Calculated properties

Calculations on rhombohedral PrAgO3 [R-3c] with SevenNet-0 (machine-learned potential) yield a volume of 13.5 Å³/atom.

Calculations on tetragonal Mo2Co3Pt2Ni [I-4m2] with r2SCAN yield a net moment of 0.54 μB/atom.

Calculations on stishovite (SiO2) [P42/mnm] with optB86b-vdW yield a computed band gap of 5.65 eV. Experiment gives SiO2 (P42/mnm) an optical gap of 8.75 eV (single crystal, 290 K, optical absorption threshold).

With WC, we obtain for hexagonal Mo2CrN [P63/mmc] (remark: doubtful: the result may owe much to the strain of another method's geometry) a net moment of 0.51 μB/atom.

With r2SCAN, we obtain for triclinic Li3TaNb2Co3Al3 [P1] an energy of formation of -0.15 eV/atom.

With r2SCAN+rVV10, we obtain for orthorhombic Sr2PdAuIn4 [Amm2] an energy of formation of -0.66 eV/atom.

Calculations on tetragonal K3Cd2F7 [I4/mmm] (on the lattice of K3Zn2F7) with GW (G₀W₀@HSE06) yield a computed smallest direct gap of 9.268 eV and a median energy of the optical transitions of 20.29 eV.

Calculations on monoclinic WMoSe4 [Pm] with rev-vdW-DF2 yield a volume of 20.6 Å³/atom.

Calculations on SmTlTe2 [R-3m] with PBEsol yield a net moment of 1.30 μB/atom.

Calculations on orthorhombic Co2N [Pbcn] with LDA yield a density of states within about 0.4 eV of the Fermi level of 1.005 states/eV per atom.

With r2SCAN+SOC, we obtain for tetragonal Ba2PdO2F2 [I4/mmm] a density of states within about 0.2 eV of the Fermi level of 0.427 states/eV per atom.

With HSE06+D3(BJ), we obtain for rhombohedral UO2F2 [R-3m] a computed band gap of 4.99 eV.

With PBEsol, we obtain for hexagonal CeNiHg [P-62m] an energy of formation of -0.35 eV/atom.

Calculations on trigonal LaLuO3 [P3m1] (-1.5% uniaxial strain along [11-20]) with PET-OMAD-S (machine-learned potential) (remark: doubtful: it relaxed to a cell whose proportions differ from the given one's by over 8%) yield a volume of 14.0 Å³/atom.

With HSE06, we obtain for rhombohedral Ag3TaSSe3 [R3m] a lattice constant a of 8.750 Å, a lattice constant c of 11.09 Å, a density of 5.241 g/cm³, a mean distance to the nearest neighbour of 2.454 Å, a shortest distance from Se to its first shell of neighbours of 2.454 Å and a longest distance from Se to its first shell of neighbours of 2.665 Å.

Calculations on tetragonal Ni2FeCo [I-4m2] with r2SCAN yield a density of states within about 0.2 eV of the Fermi level of 0.796 states/eV per atom, a mean Fermi velocity of 3.191 10⁵ m/s, a spin polarisation near the Fermi level of -66.76 %, a largest spin moment on one atom of 3.005 μB and an orbital moment of the most magnetic element of 0.049 μB.

Calculations on cubic ScCuZnAl [F-43m] with LDA yield a computed band gap of 0.00 eV.

Calculations on tetragonal WFe2Ni [P4/mmm] (+1.6% biaxial strain in the (001) plane, other dimensions held) with PET-OMat-S (machine-learned potential) yield an energy relative to the unstrained cell of 6.835 meV/atom and a mean in-plane stress, positive in tension of 5.150 GPa.

Calculations on HfIrPd [Cmcm] with r2SCAN yield a density of states within about 0.2 eV of the Fermi level of 0.530 states/eV per atom, a shear modulus (Hill average) of 60.36 GPa, a Young's modulus (Hill average) of 165.2 GPa, a Poisson's ratio (Hill average) of 0.368, a longitudinal speed of sound in a polycrystal of 4.297 km/s and a transverse speed of sound in a polycrystal of 1.963 km/s.

Calculations on orthorhombic Cu4In4Se7S [Imm2] (-3.6% uniaxial strain along [010], other dimensions held) with HSE06 yield a computed band gap of 0.76 eV.

Calculations on cubic CoPtAs [F-43m] (on the lattice of CoNiAs) with PET-OMat-S (machine-learned potential) yield a shear modulus (Hill average) of 52.57 GPa, a Young's modulus (Hill average) of 150.1 GPa, an elastic constant C11 of 406.4 GPa, an elastic constant C12 of 317.6 GPa, an elastic constant C44 of 58.86 GPa and a Poisson's ratio (Hill average) of 0.428.

With HSE06, we obtain for orthorhombic La3Pd4Cu4 [Immm] (+1.5% uniaxial strain along [100]) a volume of 19.9 Å³/atom.

With PET-OMat-S (machine-learned potential), we obtain for orthorhombic V3IrRh [Cmcm] a bulk modulus of 202 GPa.

With PET-OMAD-S (machine-learned potential), we obtain for orthorhombic BeHg3STe3 [Pmm2] (remark: without LO-TO splitting) a top optical phonon of 442 cm-1.

With r2SCAN, we obtain for tetragonal Al4GaN5 [I-4] an elastic constant C13 of 161.0 GPa, an elastic constant C33 of 305.5 GPa, an elastic constant C44 of 189.5 GPa, a Poisson's ratio (Hill average) of 0.245, a Vickers hardness (empirical estimate) of 19.33 GPa and a longitudinal speed of sound in a polycrystal of 9.893 km/s.

Calculations on IrPdNi5 [Imm2] with PBEsol yield a volume of 11.7 Å³/atom.

Calculations on Sr4CuO5 [I4/m] with r2SCAN (remark: doubtful) yield a hole mass (harmonic mean over directions) of 1.699 m_e.

Calculations on monoclinic TiGeSi2O8 [Pm] with LAK (remark: doubtful: it includes the strain energy of another functional's geometry) yield an energy of formation of -2.70 eV/atom.

With PET-OMat-S (machine-learned potential), we obtain for tetragonal Cs2SnClBr5 [I4mm] a volume of 39.1 Å³/atom.

With M06-SX, we obtain for CsAsS3 [Immm] (remark: doubtful) a hole mass (harmonic mean over directions) of 1.390 m_e.

Calculations on C15 PuRh2 with HSEsol yield a net moment of 1.63 μB/atom.

Calculations on Mn2Fe5Pd3 [P2/m] with rev-vdW-DF2 (remark: doubtful) yield a density of states within about 0.2 eV of the Fermi level of 0.977 states/eV per atom, a spin polarisation near the Fermi level of -4.14 % and a largest spin moment on one atom of 2.764 μB.